Computed values

According to LDA, anatase TiO2 [I41/amd] has a volume per atom of 11.1 Å³/atom. Experimentally, it has a volume of 11.17 Å³/atom (diffraction).
According to vdW-DF-cx, RhTi3 [Fm-3m, cubic] (remark: not the ground state) has a net magnetization of 0.14 μ_B/atom.
At the r2SCAN level, Pd2NbHf5 [I4/mmm, tetragonal] shows a N(E) within ~0.4 eV of E_F of 0.829 states/eV per atom and a maximum zone-centre phonon frequency ω_max of the modelled cell of 196.2 cm^-1.
At the HSE06 level, CaTiO3 [R-3] shows a calculated smallest direct gap of 5.485 eV. Experiment gives CaTiO3 (orthorhombic perovskite, Pnma) a smallest direct gap of 3.5 eV (Gamma-Gamma, approximate).
At the PBEsol level, ordered Cd0.75Zn0.25Se [R3m, rhombohedral] shows a volume per atom of 26.6 Å³/atom.
According to r2SCAN, Al2Ni3Si [P4/mmm, tetragonal] has an enthalpy of formation of -0.58 eV atom⁻¹.
At the r2SCAN level, ordered Mg0.4Cd0.6S0.2Se0.8 [R3m, rhombohedral] (ε_biax = -1.5% in the (0001) plane) shows a volume per atom of 26.6 Å³/atom.
According to SevenNet-0 (machine-learned potential), InZnZrHf [I4/mmm, tetragonal] (under 15 GPa pressure) has a lowest Γ-point phonon frequency excluding acoustic modes (imaginary reported as negative) of 88.27 cm^-1.
According to LAK, Hf4N [Pm-3m] has a N(E) within ~0.2 eV of E_F of 0.866 states/eV per atom.
According to LDA, In3AlSbAs3 [Amm2] has a G_VRH of 27.75 GPa, a modulus of elasticity (Hill average) of 71.94 GPa, a VRH Poisson's ratio of 0.296, a calculated Vickers hardness (empirical relation) of 4.191 GPa, a polycrystalline longitudinal sound velocity of 4.207 km/s and a transverse sound velocity v_t of the polycrystalline aggregate of 2.264 km/s.
At the MACE-MPA-0 (machine-learned potential) level, Al4Ni2IrRu [Pmm2, orthorhombic] (remark: without LO-TO splitting) shows a highest optical phonon frequency at Γ of 351 cm^-1.
According to LDA, Zn4PbSSe4 [I-4m2, tetragonal] has an average electron effective mass of 0.42 mₑ.